## Mg5Te4S (I-4)
r2SCAN+rVV10 results
bulk modulus: 42 GPa

## gratonite Pb₉As₄S₁₅, neutral Va_S
r2SCAN+rVV10 results
change of the net moment by a vacancy: 0.00 μB

## Y₃ReC₃ (Cmcm)
r2SCAN+rVV10 results
remark: the magnetic order is undecided
largest atomic moment: 0.04 μB
magnetisation: 0.05 T
size of the spin polarisation at Fermi level: 2 %

## CuPtSbS₂ (Cmc2₁)
r2SCAN+rVV10 results
shear modulus: 45 GPa
Young's modulus: 118 GPa

## wurtsalt ZnZrN₂
DD-RSH-CAM with spin-orbit coupling results
computed band gap: 3.37 eV

## BePbP₂ (I4̄2d)
r2SCAN+rVV10 results
formation energy: -0.09 eV per atom

## CrB-type WB, (111) facet
r2SCAN results
adsorption energy of O by r2SCAN: -0.86 eV
adsorption energy of C by r2SCAN: 1.99 eV
adsorption energy of C less that of O by r2SCAN: 2.845 eV

## Zr₃Ta₃N (Fd3̄m), Hᵢ
r2SCAN results
binding energy of one added H atom: 0.80 eV
volume that one added H atom takes up: 3.2 Å³
change of the cell's net moment with one H atom added: 0.00 μB

## HoCoNi (Imma)
r2SCAN results
remark: 4f moments left out
magnetic moment: 0.00 μB per atom

## LiHoO₂ (P2₁/c)
r2SCAN results
volume: 12.7 Å³ per atom

## tetragonal LiYF₄
r2SCAN+rVV10 results
volume: 11.8 Å³ per atom
lab value: volume 11.93 Å³/atom (diffraction)

## PtSi₂ (Fm3̄m), (210) facet
r2SCAN results
work function: 4.94 eV

## Fe₇Ga (P4/mmm)
r2SCAN results
volume: 11.9 Å³ per atom

## Ti(NO₃)₄ (P2₁/c)
G0W0@r2SCAN results
computed excess of the least direct gap over the band gap by G0W0, before the exciton: 0.02 eV

## spinel Ni₂CoO₄ (Fd3̄m)
r2SCAN results
shear modulus: 72 GPa
Young's modulus: 195 GPa

## AgSn₂P (R3̄m), (101̄4) facet
r2SCAN results
surface energy: 0.39 J/m²

## CsCl-type ScPt
r2SCAN+rVV10 results
bulk modulus: 156 GPa

## Ca₂Zn₁₇ (R3̄m), (101̄1) facet
r2SCAN results
remark: on (10−11), next to Ca and Zn
barrier to splitting adsorbed CH4 in r2SCAN: 1.94 eV
barrier to splitting gaseous CH4 in r2SCAN: 1.721 eV
energy of CH4's fragments side by side in r2SCAN: 0.55 eV
transition-state energy for splitting CH4 in r2SCAN: 1.72 eV

## Pt₂Ga (Pmma), (610) facet
the study of adsorption in HSE06+D4 (starting from r2SCAN's structures) results
adsorption energy of CO by HSE06+D4: -2.10 eV

## CdZnGa₄S₈ (P4̄), (201) facet
r2SCAN+rVV10 results
remark: perhaps lowered by a distortion
surface energy: 0.73 J/m²

## CaNbN₂ (R3̄m)
r2SCAN results
elongation of the equilibrium shape: 1.07
flatness of the equilibrium shape: 1
share of the equilibrium shape on its main form of face: 100 %
mean surface energy of the equilibrium shape: 0.876 J/m²
formation energy of a 5 nm particle: -1.277 eV per atom
sphericity of the equilibrium shape: 0.81

## BaCu2BiSb (P4/nmm), (112) surface
RPBE results
remark: relaxed again to a volume 8% larger than its try's
adsorption energy of H by RPBE: 0.18 eV
adsorption energy of S by RPBE: -0.93 eV
adsorption energy of H less that of S by RPBE: 1.11 eV

## Mg₃Mn₄Si₄ (Immm), (011) facet
r2SCAN results
surface energy: 1.27 J/m²

## sinoite (Si₂ON₂), Cdᵢ
r2SCAN, against HSE06's band edges results
defect's donor level, below the conduction-band bottom: 2.83 eV
defect's acceptor level, above the valence-band top: 5.89 eV
defect's deepest level, from the nearer band edge: 3.15 eV